First-principles data

Ti$_{2}$SrBaO$_{6}$ (space group P4/mmm) | PBE | lattice constant a: 3.983 Å | cell length c: 7.963 Å
beta-MoGe$_{2}$, Pb incorporated on the Mo sublattice, under +1% of biaxial strain in the (001) plane, 1 in 9 | PBEsol | lattice constant a: 3.332 Å | cell length c: 8.368 Å | mean dopant-site bond length (CN = 10): 2.857 Å | volumetric strain based on volume per atom: 2.678 %
AgCaP (space group P$\bar{6}$2m) | PBE | lattice constant a: 7.067 Å | cell length c: 4.202 Å; vs expt.: a = 7.045, c = 4.174 Å (powder, Guinier X-ray diffraction)
AlGa$_{2}$N$_{2}$P (space group Cm), Zn incorporated on the Al sublattice (site 2 of 2), 16.7% Zn | PBE | lattice constant a: 12.88 Å | unit cell dimension b: 3.353 Å | cell length c: 8.210 Å | mean dopant-site bond length (CN = 3): 2.165 Å | volumetric strain based on volume per atom: 0.022 %
GaTlTe$_{2}$ (space group I4/mcm) | r2SCAN | lattice constant a: 8.590 Å | cell length c: 6.885 Å | ρ: 6.921 g/cm^3 | average nearest-neighbor distance: 2.853 Å | minimum interatomic distance: 2.656 Å; vs expt.: a = 8.43, c = 6.858 Å (TlSe type, 298 K, X-ray powder diffraction)
ZrPbO$_{3}$ (space group Amm2) | r2SCAN | lattice constant a: 4.138 Å | unit cell dimension b: 5.895 Å | cell length c: 6.022 Å | ρ: 7.832 g/cm^3 | average nearest-neighbor distance: 2.101 Å | mean nearest-neighbour (NN) distance of zirconium for a coordination number of 6: 2.110 Å; vs expt.: a = 4.134, b = 5.89, c = 5.897 Å (diffraction, on the paper's own axes); ZrPbO3 (Pbam): density 8.3 g/cm³
NaNO$_{2}$ (space group Imm2) | PBEsol | lattice constant a: 3.547 Å | unit cell dimension b: 5.419 Å | cell length c: 5.520 Å | ρ: 2.160 g/cm^3 | average nearest-neighbor distance: 1.566 Å | mean nearest-neighbour (NN) distance of sodium for a coordination number of 7: 2.493 Å; vs expt.: a = 3.642, b = 5.375, c = 5.653 Å (diffraction, on the paper's own axes), density 2.17 g/cm³
AlMg$_{2}$N$_{2}$I (space group I$\bar{4}$m2) | r2SCAN | lattice constant a: 3.904 Å | cell length c: 11.49 Å
Ga$_{3}$Se$_{2}$S (space group Cm) | PBE+D3(BJ) | lattice constant a: 19.03 Å | unit cell dimension b: 3.725 Å | cell length c: 9.007 Å | ρ: 4.669 g/cm^3 | average nearest-neighbor distance: 2.416 Å | β (conventional cell): 117.2 °
L12 NiAu$_{3}$ (space group Pm$\bar{3}$m) | PBEsol | lattice constant a: 3.971 Å | ρ: 17.23 g/cm^3 | average nearest-neighbor distance: 2.808 Å | minimum interatomic distance: 2.808 Å
MoNa$_{2}$O$_{4}$ (space group I4$_{1}$/amd), F incorporated on the O sublattice, 1 in 16 | r2SCAN | lattice constant a: 6.397 Å | cell length c: 9.103 Å | average distance from the dopant site to its nearest neighbor: 2.039 Å | volumetric strain based on volume per atom: 0.389 %
AlBN$_{2}$ (space group P3m1) | PBEsol | lattice constant a: 2.850 Å | cell length c: 4.664 Å | ρ: 3.330 g/cm^3 | average nearest-neighbor distance: 1.641 Å | minimum interatomic distance: 1.518 Å
In3Sr (space group P63/mmc) | PBEsol | lattice constant a: 6.919 Å | cell length c: 5.231 Å | ρ: 6.618 g/cm^3 | average nearest-neighbor distance: 3.229 Å | minimum interatomic distance: 3.175 Å
Sn$_{3}$Si$_{5}$ (space group R3m), under +1.6% of biaxial strain in the (0001) plane | LDA | lattice constant a: 4.182 Å | cell length c: 40.01 Å
MgHfTiO5 (space group C2/m) | PBEsol | lattice constant a: 10.00 Å | unit cell dimension b: 3.846 Å | cell length c: 10.15 Å
ZnMgY$_{4}$S$_{8}$ (space group F$\bar{4}$3m), P incorporated on the S sublattice (next to 1 Zn), 6.25% P | r2SCAN | lattice constant a: 11.07 Å | average distance from the dopant site to its nearest neighbor: 2.359 Å | volumetric strain based on volume per atom: 0.508 %